Simulation summary

Task: estimate the mBEEF result for NbVB4 [Pmmm] (1 + 1 superlattice).
Answer: energy of formation -0.68 eV/atom

Task: estimate the r2SCAN result for AgSn2Te3 [Immm, #71] (under uniaxial strain of +1% in the [010] direction).
Answer: lowest optical phonon at the zone centre (negative if imaginary) 29.04 cm⁻¹

Q: What does r2SCAN give for RbAgBr2 [P4/nmm] (on the lattice of CsAgBr2)?
A: The mean distance to the nearest neighbour is 2.920 Å and the mean distance from the Rb site to its 14 nearest neighbours is 4.003 Å.

Q: What does DD-r²SCANH give for GdCuO2 [P63/mmc] (at 4.5 GPa)?
A: The largest spin moment on one atom is 6.937 μB.

Task: estimate the OFR2 result for V2In [I4/mmm, #139].
Answer: density of states within about 0.2 eV of the Fermi level 0.675 states/eV per atom and mean Fermi velocity 3.577 10⁵ m/s

Task: estimate the MACE-MPA-0 (machine-learned potential) result for BaSr2La4O9 [R3].
Answer: bulk modulus 84 GPa

Q: What does r2SCAN give for ordered In0.5Al0.5Sb [P3m1, #156] ((11-20) plane strained biaxially by +4.5%)?
A: The lattice constant a is 4.614 Å, the lattice constant c is 7.735 Å, the density is 4.649 g/cm³, the mean distance to the nearest neighbour is 2.777 Å, the shortest distance from Sb to its first shell of neighbours is 2.752 Å and the longest distance from Sb to its first shell of neighbours is 2.943 Å.

Task: estimate the LDA result for BaCaCdAs2 [Cmc21, #36].
Answer: hole mass (harmonic mean over directions) 0.191 m_e

Task: estimate the HSE06 result for BSi2P [I-42d].
Answer: computed smallest direct gap 0.936 eV

Task: estimate the PBEsol result for AgAlO2 [P63/mmc] (remark: without LO-TO splitting).
Answer: top optical phonon 782 cm-1
As measured, AgAlO2 (3-layer polytype, R-3m) has a highest zone-centre phonon of 711 cm⁻¹ (powder, Raman).

Task: estimate the LAK result for ordered Ga0.75Al0.25P [P-4m2, #115] ((001) plane strained biaxially by -1.5%).
Answer: energy relative to the unstrained cell 4.451 meV/atom and mean in-plane stress, positive in tension -2.344 GPa

Task: estimate the LDA result for VRu2Zn [P4/mmm] (-1.5% uniaxial strain along [110]) (remark: doubtful: the differences between the cells may be largely numerical noise or rounding).
Answer: lowest optical phonon at the zone centre (negative if imaginary) -61.13 cm⁻¹

Q: What does PBEsol give for Ba2NaIn [Immm, #71]?
A: The lattice constant a is 6.074 Å, the lattice constant b is 6.070 Å, the lattice constant c is 8.548 Å, the density is 4.347 g/cm³, the mean distance to the nearest neighbour is 3.712 Å and the mean distance from Na to its 8 nearest neighbours is 3.713 Å.

Q: What does RS-DDH give for zinc-blende magnesium telluride?
A: The computed smallest direct gap is 3.616 eV.
Experimentally, MgTe (F-43m) has a band gap of 3.5 eV (quoted in the Experimental column of Table 1).

Task: estimate the HSE06 result for Mg2ZnCdSe4 [Cm, #8] ((010) plane strained biaxially by +1%).
Answer: computed band gap 2.49 eV

Task: estimate the PBEsol result for Ba2Mg4P2SbAs [I4mm, #107].
Answer: mean electron mass 0.31 m_e

Task: estimate the PBEsol result for Ag2Ga3Al3 [R32].
Answer: density of states within about 0.2 eV of the Fermi level 0.338 states/eV per atom

Q: What does HSE06 give for WC-type molybdenum monophosphide?
A: The density of states within about 0.2 eV of the Fermi level is 0.290 states/eV per atom and the mean Fermi velocity is 8.101 10⁵ m/s.

Task: estimate the r²SCAN+D3(BJ) result for TiTeSe2S2 [P-1, #2] ((100) plane strained biaxially by +3.6%).
Answer: lattice constant a 7.018 Å, lattice constant b 7.319 Å, lattice constant c 7.569 Å, density 4.417 g/cm³, mean distance to the nearest neighbour 2.534 Å and shortest distance from S to its first shell of neighbours 2.442 Å

Task: estimate the r2SCAN result for hafnium(IV) sulfide [I4/m, #87] (with the lattice vectors of TiS2).
Answer: mean distance to the nearest neighbour 2.452 Å and mean distance from the Hf site to its 6 nearest neighbours 2.473 Å

Task: estimate the r2SCAN result for La3FeSn [P4mm, #99] (remark: doubtful).
Answer: mean distance to the nearest neighbour 2.700 Å

Q: What does rev-vdW-DF2 give for Au3BiS4 [I-42m, #121]?
A: The energy of formation is 0.01 eV/atom.

Task: estimate the r2SCAN result for ilmenite-type MgSnO3 [R-3].
Answer: volume 11.3 Å³/atom

Q: What does SCAN0 give for InGaPSb [Pmm2, #25] (under uniaxial strain of +3% in the [100] direction)?
A: The computed band gap is 1.44 eV.

Q: What does PBEsol give for Hf2Ni2Sn [Cmmm, #65]?
A: The density of states within about 0.2 eV of the Fermi level is 0.562 states/eV per atom, the shear modulus (Hill average) is 64.49 GPa, the Young's modulus (Hill average) is 166.8 GPa, the Poisson's ratio (Hill average) is 0.293, the longitudinal speed of sound in a polycrystal is 4.345 km/s and the transverse speed of sound in a polycrystal is 2.351 km/s.

Task: estimate the PBEsol+U+SOC result for BaSr2ZnSi2O8 [P-3m1, #164].
Answer: mean electron mass 0.39 m_e

Q: What does PBEsol give for LuSc3S3O4 [Amm2, #38] (remark: doubtful: two programs disagree under PBEsol)?
A: The mean electron mass is 0.33 m_e.

Task: estimate the AM05 result for Cu2ZnSnS3Se [P1, #1].
Answer: volume 20.5 Å³/atom

Q: What does PBEsol give for Ba3SrTaNbS9 [P3m1, #156]?
A: The mean electron mass is 0.30 m_e.

Q: What does PBEsol give for Zr3W [Immm, #71] (with the lattice vectors of Ta3W)?
A: The density of states within about 0.2 eV of the Fermi level is 1.220 states/eV per atom, the mean Fermi velocity is 4.114 10⁵ m/s, the Drude plasma energy (mean over directions) is 6.858 eV and the resistivity times mean free path, ρλ (mean over directions) is 5.762 10⁻¹⁶ Ω m².

Q: What does PBEsol give for Lu2CrO6 [I-42m] (remark: without LO-TO splitting)?
A: The top optical phonon is 967 cm-1.

Q: What does r2SCAN give for Cu2CdSiSTeSe2 [Cm, #8]?
A: The volume is 22.8 Å³/atom.